- W<sub>9</sub>Ge<sub>6</sub>Si<sub>10</sub>Sb<sub>2</sub> (C2/m, #12), widely separated impurity pair: DFT (PBE) minimum distance between the two antimony atoms 4.254 angstrom
- Mg2Cd2HgTeSe4 (C2), (100) surface, 19.4 Å film: DFT (r2SCAN) (remark: doubtful: the cells may differ in a second way, such as a distortion that only some of them made, so their differences needn't come from the stated change) EA 4.6 eV
- RuNiSi4 (P4/mmm): PW91 density of states within about 0.2 eV of the Fermi energy 0.355 states/eV per atom
- BiSc<sub>2</sub>N<sub>3</sub> (010) (Immm, #71), d<sub>slab</sub> = 9.6 Å: DFT (PBE) surface energy 0.3 J/m2
- K<sub>3</sub>AuGe<sub>4</sub> (Pmmn, #59): DFT (r2SCAN) a-axis lattice constant 6.690 angstrom, unit-cell edge length b 11.89 angstrom, unit-cell parameter c 6.098 angstrom, volumetric mass density 4.140 g/cc, mean nearest-neighbour distance 2.840 angstrom, average distance d<sub>avg</sub> from Ge to the 4 nearest atoms 2.611 angstrom [experimental value: a = 6.655, b = 11.911, c = 6.081 Å (diffraction, on the paper's own axes)]
- cadmium hafnate (R32, #155): DFT (PBE) volumetric mass density 8.324 g/cc, mean nearest-neighbour distance 2.123 angstrom, a-axis lattice constant 5.628 angstrom, average distance d<sub>avg</sub> from Hf to the 6 nearest atoms 2.109 angstrom
- MnFePtNi (110) (P4mm, #99), d<sub>slab</sub> = 11.4 Å: DFT (r2SCAN) magnetic moment per atom 2.0 μ_B/atom
- ordered PbS<sub>0.75</sub>Se<sub>0.25</sub> (R-3m, #166): DFT (PBE) formation energy -0.5 eV/atom
- Ga<sub>3</sub>Al<sub>3</sub>As<sub>2</sub>PSb<sub>3</sub> (P31m, #157): DFT (PBE) formation energy -0.3 eV/atom
- SiPb (P6<sub>3</sub>mc, #186), substitutional Sb on the Pb site (SbPb), substituted fraction x = 1/18: DFT (LDA) substitution energy E<sub>sub</sub> 0.1 eV
- Ca<sub>2</sub>Pt<sub>3</sub>O<sub>8</sub> (R-3m, #166): SevenNet-0 (machine-learned potential) C<sub>44</sub> 29.58 GPa, ν (Hill average) 0.361, polycrystalline P-wave velocity 4.826 km/s, S-wave velocity of the polycrystalline material 2.249 km/s, elastic Debye temperature θ<sub>D</sub> 315.2 K
- TiSn<sub>2</sub>Se<sub>6</sub> (C2/m, #12): PBE+D3(BJ) atomic volume 24 Å^3/atom
- rock-salt NaF (Fm-3m): r2SCAN+D4 average high-frequency dielectric constant 1.818, polarization-averaged long-wavelength refractive index 1.348, signed birefringence (n<sub>ε</sub> − n<sub>ω</sub>) 0.000 [experimental value: electronic permittivity 1.74 (rocksalt, long-wavelength electronic), refractive index 1.34]
- ruthenium disulfide (100) (Pnnm, #58), d<sub>slab</sub> = 4.5 Å: DFT (PBEsol) calculated E<sub>g</sub> 0.0 eV [experimental value: bulk RuS2 (laurite, Pa-3): band gap 1.4 eV (approximate value)]
- CdAgPO4 (Cmcm): MACE-MPA-0 (machine-learned potential) formation energy -1.7 eV/atom
- Ge<sub>2</sub>BiSbTe<sub>5</sub> (010) (Cm, #8), d<sub>slab</sub> = 9.1 Å: hybrid DFT (HSE06) (remark: doubtful) EA 4.5 eV